First-principles data

CuAlBr4 [P-42c]
functional: HSE06
calculated lowest direct bandgap: 4.11 eV
experiment: optical gap 4.39 eV (powder, diffuse reflectance onset)

SmPd2Al3 [P6/mmm]
functional: r2SCAN
theoretical density: 6.91 g cm⁻³
energy relative to competing phases: -50 meV/atom
Fermi-level density of states: 0.40 per eV per atom